LaEu2NbO6 (P21/c, No. 14) by DFT-r2SCAN => shear modulus 52 GPa, Young modulus 138 GPa
InPaF6 (R-3m, No. 166) by DFT-r2SCAN => mass density 5.11 g/cm³, formation energy with respect to competing phases 87 meV per atom, E_coh per atom 5.21 eV atom⁻¹
NaMg4As3 (R-3m, No. 166) by DFT-PBE => V/N 23.7 A^3/atom
KYS2 (P63mc, No. 186) by DFT-HSE06 => V/N 26.1 A^3/atom [experiment: KYS2 (R-3m): volume 25.54 Å³/atom (293 K, diffraction)]
EuRh4As3 (P4/mmm, No. 123) by DFT-r2SCAN => shear modulus 45 GPa, Young modulus 119 GPa
NO3Cl (P21, No. 4) by rev-vdW-DF2 => lattice energy UL 36.2 kJ mol⁻¹
RbMnO(TeO3) (C2/m, No. 12) by r2SCAN+U => net magnetization 0.00 Bohr magnetons per atom
NaGeCl3 (Pnma, No. 62) by r2SCAN+rVV10 => enthalpy of formation -1.44 eV atom⁻¹
Na4Cu4Se3S (P4mm) by DD-r2SCANH with spin-orbit coupling => calculated energy gap 1.59 eV
NaMnFeF8 (Imm2, No. 44) by DFT-PBE => enthalpy of formation -2.31 eV atom⁻¹
Bi2NiFeO6 (Pc, No. 7) by r2SCAN+U => formation energy with respect to competing phases 74 meV per atom
Mg4PtAu (I4/mcm, No. 140) by DFT-PBE => mass density 6.73 g/cm³, E_coh per atom 2.97 eV atom⁻¹, electronic DOS g(EF) 0.41 per eV per atom
GdYH3 (Fd-3m, No. 227) by DFT-r2SCAN => mass density 5.77 g/cm³, formation energy with respect to competing phases 33 meV per atom, E_coh per atom 3.70 eV atom⁻¹, electronic DOS g(EF) 0.30 per eV per atom
Mn3GaAs (P4/nmm, No. 129) by r2SCAN, from the Fermi surface => average plasma frequency ωp 2.20 eV
LiCrN2 (I-42d, No. 122) by DFT-r2SCAN => enthalpy of formation -0.60 eV atom⁻¹
CaBiO2Cl (I4mm, No. 107) by DFT-r2SCAN => V/N 18.7 A^3/atom
CaTh2Ti2N6 (I4/mmm) by DFT-r2SCAN => V/N 13.9 A^3/atom
Na2TlVSe4 (I-42m, No. 121) by r2SCAN+rVV10 => mass density 4.98 g/cm³, formation energy with respect to competing phases 2 meV per atom, E_coh per atom 3.47 eV atom⁻¹
TaBe2Si2 (I4/mmm, No. 139) by DFT-r2SCAN => enthalpy of formation 0.22 eV atom⁻¹
YTh2SiN5 (P4/ncc) by DFT-r2SCAN => enthalpy of formation -1.71 eV atom⁻¹
Ti2AuC MAX phase by DFT-r2SCAN => enthalpy of formation -0.73 eV atom⁻¹
MnF3 (Pm-3m, No. 221) by DFT-r2SCAN => enthalpy of formation -2.84 eV atom⁻¹ [experiment: MnF3 (C2/c): formation enthalpy -1071 kJ/mol (298.15 K)]
LiRaI3 (Pm-3m, No. 221) by r2SCAN+rVV10 => V/N 35.9 A^3/atom
Y2(BO3)Cl3 (P-62m) by r2SCANh => calculated smallest valence-to-conduction band separation at the same k-point 5.00 eV, mass density 4.24 g/cm³